{"compound": "SmMn2Si2", "space_group": "I4/mmm", "method": "r²SCAN", "remark": "4f moments left out", "maximum on-site magnetic moment [Bohr magnetons]": 3.35, "net magnetization [T]": 0.00, "magnitude of the spin polarisation of the Fermi-level density of states [%]": 0.00, "magnetic energy difference ΔE = E_other − E_FM (lowest-energy other order) [meV per magnetic atom]": -69}
{"compound": "VCo", "space_group": "Pm-3m", "method": "r2SCAN+rVV10", "maximum on-site magnetic moment [Bohr magnetons]": 1.55, "net magnetization [T]": 0.96, "magnitude of the spin polarisation of the Fermi-level density of states [%]": 63, "magnetic energy difference ΔE = E_other − E_FM (lowest-energy other order) [meV per magnetic atom]": 78}
{"compound": "FeMoO3", "space_group": "P-1", "method": "r2SCAN+U", "maximum on-site magnetic moment [Bohr magnetons]": 3.38, "net magnetization [T]": 0.00, "magnetic energy difference ΔE = E_other − E_FM (lowest-energy other order) [meV per magnetic atom]": -71}
{"compound": "RbN", "space_group": "Immm", "method": "r²SCAN", "maximum on-site magnetic moment [Bohr magnetons]": 0.30, "net magnetization [T]": 0.00, "magnetic energy difference ΔE = E_other − E_FM (lowest-energy other order) [meV per magnetic atom]": -23}
{"compound": "Co2Te3", "space_group": "C2/m", "method": "r2SCAN+rVV10", "maximum on-site magnetic moment [Bohr magnetons]": 1.58, "net magnetization [T]": 0.00, "magnitude of the spin polarisation of the Fermi-level density of states [%]": 0.00, "magnetic energy difference ΔE = E_other − E_FM (lowest-energy other order) [meV per magnetic atom]": -41}
{"compound": "CrOsO4", "space_group": "Pnc2", "method": "r²SCAN", "maximum on-site magnetic moment [Bohr magnetons]": 2.25, "net magnetization [T]": 0.00}
{"compound": "Sc3B", "space_group": "R-3m", "method": "r²SCAN", "remark": "the magnetic order is undecided", "maximum on-site magnetic moment [Bohr magnetons]": 0.43, "net magnetization [T]": 0.19, "magnitude of the spin polarisation of the Fermi-level density of states [%]": 8, "magnetic energy difference ΔE = E_other − E_FM (lowest-energy other order) [meV per magnetic atom]": 1}
{"compound": "Co2Sn2Ge", "space_group": "P-3m1", "method": "r²SCAN", "remark": "the magnetic order is undecided", "maximum on-site magnetic moment [Bohr magnetons]": 2.04, "net magnetization [T]": 0.22, "magnitude of the spin polarisation of the Fermi-level density of states [%]": 32, "magnetic energy difference ΔE = E_other − E_FM (lowest-energy other order) [meV per magnetic atom]": 0.0}
{"compound": "VMnCoGa", "space_group": "F-43m", "method": "r²SCAN", "maximum on-site magnetic moment [Bohr magnetons]": 2.23, "net magnetization [T]": 0.00, "magnitude of the spin polarisation of the Fermi-level density of states [%]": 95, "experiment": "VMnCoGa (alloy, Fm-3m): saturation moment per atom 0.0925 μB (5 K, magnetization)"}
{"compound": "LaCo2As3", "space_group": "Pbcm", "method": "r2SCAN+rVV10", "maximum on-site magnetic moment [Bohr magnetons]": 1.15, "net magnetization [T]": 0.00, "magnitude of the spin polarisation of the Fermi-level density of states [%]": 0.00, "magnetic energy difference ΔE = E_other − E_FM (lowest-energy other order) [meV per magnetic atom]": -59}
{"compound": "AgCuPdO2", "space_group": "P2", "method": "r²SCAN", "maximum on-site magnetic moment [Bohr magnetons]": 0.55, "net magnetization [T]": 0.00, "magnitude of the spin polarisation of the Fermi-level density of states [%]": 0.00}
{"compound": "B2 HfN", "method": "r²SCAN", "maximum on-site magnetic moment [Bohr magnetons]": 0.07, "net magnetization [T]": 0.07, "magnitude of the spin polarisation of the Fermi-level density of states [%]": 18}
{"compound": "Ca5NiPd2N2", "space_group": "P4/mmm", "method": "r²SCAN", "remark": "the magnetic order is undecided", "maximum on-site magnetic moment [Bohr magnetons]": 0.67, "net magnetization [T]": 0.00, "magnitude of the spin polarisation of the Fermi-level density of states [%]": 0.00, "magnetic energy difference ΔE = E_other − E_FM (lowest-energy other order) [meV per magnetic atom]": -1}
{"compound": "Ir3O5", "space_group": "Pmma", "method": "r²SCAN", "remark": "the magnetic order is undecided", "maximum on-site magnetic moment [Bohr magnetons]": 0.15, "net magnetization [T]": 0.01, "magnitude of the spin polarisation of the Fermi-level density of states [%]": 5, "magnetic energy difference ΔE = E_other − E_FM (lowest-energy other order) [meV per magnetic atom]": 0.0}
{"compound": "MgMoSb2", "space_group": "Pmma", "method": "r2SCAN+rVV10", "maximum on-site magnetic moment [Bohr magnetons]": 1.39, "net magnetization [T]": 0.00, "magnitude of the spin polarisation of the Fermi-level density of states [%]": 0.00, "magnetic energy difference ΔE = E_other − E_FM (lowest-energy other order) [meV per magnetic atom]": -75.9}
{"compound": "GeIrO4", "space_group": "P21/c", "method": "r²SCAN", "maximum on-site magnetic moment [Bohr magnetons]": 0.30, "net magnetization [T]": 0.00, "magnetic energy difference ΔE = E_other − E_FM (lowest-energy other order) [meV per magnetic atom]": -23}
{"compound": "Sr3YMoO6", "space_group": "R-3c", "method": "r²SCAN", "maximum on-site magnetic moment [Bohr magnetons]": 1.53, "net magnetization [T]": 0.00, "magnetic energy difference ΔE = E_other − E_FM (lowest-energy other order) [meV per magnetic atom]": -46.2}
{"compound": "MnScTiO5", "space_group": "P21/m", "method": "r2SCAN+U", "remark": "the magnetic order is undecided", "maximum on-site magnetic moment [Bohr magnetons]": 3.30, "net magnetization [T]": 0.48, "magnetic energy difference ΔE = E_other − E_FM (lowest-energy other order) [meV per magnetic atom]": 0.0}
{"compound": "CuNi4Se5", "space_group": "C2/c", "method": "r2SCAN+rVV10", "maximum on-site magnetic moment [Bohr magnetons]": 1.07, "net magnetization [T]": 0.00, "magnitude of the spin polarisation of the Fermi-level density of states [%]": 0.00}
{"compound": "TiV2O5", "space_group": "Cmcm", "method": "r2SCAN+U", "maximum on-site magnetic moment [Bohr magnetons]": 1.50, "net magnetization [T]": 0.00, "magnetic energy difference ΔE = E_other − E_FM (lowest-energy other order) [meV per magnetic atom]": -15.7}
{"compound": "Li4Ni3Pd3Nb2O16", "space_group": "P1", "method": "r2SCAN+U", "maximum on-site magnetic moment [Bohr magnetons]": 1.68, "net magnetization [T]": 0.00, "magnetic energy difference ΔE = E_other − E_FM (lowest-energy other order) [meV per magnetic atom]": -2}
{"compound": "Na2FeRh3O7", "space_group": "P63/mmc", "method": "r2SCAN+U", "remark": "the magnetic order is undecided", "maximum on-site magnetic moment [Bohr magnetons]": 3.66, "net magnetization [T]": 0.00}
{"compound": "SrSn2Se5", "space_group": "P63/mcm", "method": "r²SCAN", "remark": "the magnetic order is undecided", "maximum on-site magnetic moment [Bohr magnetons]": 0.08, "net magnetization [T]": 0.01, "magnitude of the spin polarisation of the Fermi-level density of states [%]": 42, "magnetic energy difference ΔE = E_other − E_FM (lowest-energy other order) [meV per magnetic atom]": 1}
{"compound": "B2 CoBe", "method": "r²SCAN", "remark": "the magnetic order is undecided", "maximum on-site magnetic moment [Bohr magnetons]": 0.51, "net magnetization [T]": 0.31, "magnitude of the spin polarisation of the Fermi-level density of states [%]": 64, "magnetic energy difference ΔE = E_other − E_FM (lowest-energy other order) [meV per magnetic atom]": 3}